Computed values

At the HSE03 level, Sr₂Pd₂TeSeO₁₂ in No. 5 shows an electron effective mass of 2.39 m_e.
According to r2SCAN+D3(BJ), C₅H₁₀N₂Te₂ in No. 15 (under 2 GPa pressure) has a hole mass (harmonic mean over directions) of 0.828 m_e.
According to DFT-PBEsol, Al₂TeO₆ in No. 162 (remark: without LO-TO splitting) has a highest zone-center phonon of 749 cm-1.
At the DFT-PBEsol level, TiNbCo5Ni in Pmm2 shows a volume of 11 Å³/atom.
According to DFT-PBEsol, UGe₂ in No. 65 (+1.5% (100) biaxial strain) has a volume of 19 Å³/atom.
According to PET-MAD-S 1.6+D3(BJ) (machine-learned potential), NaGaCr₂O₈ in No. 12 has a lowest optical phonon at the zone centre (negative if imaginary) of 107.5 cm⁻¹.
At the DFT-HSE06 level, LuCoGa₅ in No. 123 (under uniaxial strain of +1.6% in the [110] direction) shows a calculated band gap of 0.0 eV. As measured, unstrained LuCoGa5 (P4/mmm) has a band gap of 0 eV (a metal, no gap).
At the r2SCAN+rVV10 level, OsNi6Cu in P4/mmm shows a volume of 11 Å³/atom.
At the DFT (LDA) level, CO₂ in No. 60 (under 2 GPa pressure) shows an electron effective mass of 0.75 m_e.
According to mBEEF, RhCo₃Ni₂Ga₆ in No. 139 (in the RhCo₃Ni₂Al₆ lattice) (remark: doubtful) has a largest spin moment on one atom of 1.164 μB.
According to DFT-HSE06, HfZn₃Ga₃ in No. 166 ((0001)-plane biaxial strain: -1.5%, cell clamped out of plane) has a density of states within about 0.2 eV of the Fermi level of 0.212 states/eV per atom, an energy relative to the unstrained cell of 6.155 meV/atom and a mean in-plane stress, positive in tension of -3.813 GPa.
At the DFT-PBEsol level, SrCuO₆I in No. 149 shows a volume of 14 Å³/atom.
At the DFT (LDA) level, Mg₂AgAlS₄ in No. 39 (remark: doubtful) shows a hole mass (harmonic mean over directions) of 1.135 m_e.
At the DFT-PBEsol level, Ni3In2Se2 in R-3m (+0.5% uniaxial strain along [1-100]) shows a lattice constant a of 5.366 Å, a lattice constant c of 14.07 Å, a density of 8.034 g/cm³, a mean distance to the nearest neighbour of 2.403 Å, a shortest distance from Ni to its first shell of neighbours of 2.270 Å and a longest distance from Ni to its first shell of neighbours of 2.270 Å. In experiments on unstrained Ni3In2Se2 (R-3m), a = 5.42, c = 14.214 Å (powder XRD).
At the LDA+U level, MgNbVO₆ in No. 8 shows a calculated band gap of 2.6 eV.
According to DFT-HSE06, TiZr₂Se₃Te₃ in No. 156 has a density of states within about 0.2 eV of the Fermi level of 0.211 states/eV per atom.
According to LC-ωPBE, Zn4AlGaO7 in P63/mmc has a calculated band gap of 8.8 eV.
At the WC level, FeCoPtNi in No. 10 shows a density of states within about 0.2 eV of the Fermi level of 0.871 states/eV per atom, a mean Fermi velocity of 3.309 10⁵ m/s, a spin polarisation near the Fermi level of -53.28 % and a largest spin moment on one atom of 2.880 μB.
According to DFT-r2SCAN, Ti₃RuZn₂ in No. 123 (under uniaxial strain of +1% in the [001] direction) has a density of states within about 0.2 eV of the Fermi level of 0.415 states/eV per atom, an energy relative to the unstrained cell of 0.405 meV/atom and a uniaxial stress, positive in tension of 1.067 GPa.
At the DFT-HSE06 level, VMoRh₁₀ in No. 44 shows a calculated band gap of 0.0 eV.
According to r2SCAN+rVV10, K₇AgO₄ in No. 44 has an electron effective mass of 0.44 m_e.
According to RPA@r2SCAN, MoWS4 in P-6m2 (remark: doubtful: it includes the strain energy of another functional's geometry) has a formation energy of -1.0 eV/atom.
According to PET-OMat-S (machine-learned potential), Ti3Pb5 in Pmmm has a lowest optical phonon at the zone centre (negative if imaginary) of -33.18 cm⁻¹.
According to DFT-r2SCAN, In2GaN3 in P3m1 (on the lattice of In2AlN3) has an electron effective mass of 0.06 m_e.
According to DFT (LDA), AgCu₄NiAl₂ in No. 6 has a volume of 12 Å³/atom.
At the DFT-PBEsol level, Na₈Ba₂Bi₃Sb in No. 6 (remark: doubtful: the gap is so narrow that the bands may be inverted) shows a hole mass (harmonic mean over directions) of 0.112 m_e.
According to DFT-PBEsol, MgCdCo₂Ni₂In₂ in No. 115 (under 6 GPa pressure) has a lattice constant a of 4.242 Å, a lattice constant c of 6.090 Å, a density of 9.115 g/cm³, a mean distance to the nearest neighbour of 2.603 Å, a shortest distance from Ni to its first shell of neighbours of 2.594 Å and a longest distance from Ni to its first shell of neighbours of 2.628 Å.
According to DFT-HSE06, TiRhCoPb in No. 216 (remark: not the ground state; without LO-TO splitting) has a highest zone-center phonon of 208 cm-1.
According to HSE12, Li₂NiBr₅ in No. 8 (-1.6% (010) biaxial strain) has a calculated band gap of 1.1 eV.
According to PET-MAD-S 1.6 (machine-learned potential), Cs2NiTeO6 in P-3m1 (at 12 GPa) has a volume of 15 Å³/atom.
According to DFT-HSE06, GdPd₂In₃ in No. 191 has a lowest optical phonon at the zone centre (negative if imaginary) of -30.09 cm⁻¹.
According to DFT-r2SCAN, ScRu₂P₂ in No. 139 has a density of states within about 0.2 eV of the Fermi level of 0.373 states/eV per atom.